How well do first-principles methods describe Na2CuP4O12 (C2/c)?

Volume
- calculated, r2SCAN meta-GGA: 12.78 Å³/atom
- calculated, r2SCAN+U: 12.79 Å³/atom
- experiment: 12.63 Å³/atom (diffraction)